How well do first-principles methods describe NH4NaMnP2O7·3H2O (Cc)?

Volume
- calculated, r2SCAN+U: 8.86 Å³/atom
- measured: 9.02 Å³/atom (diffraction)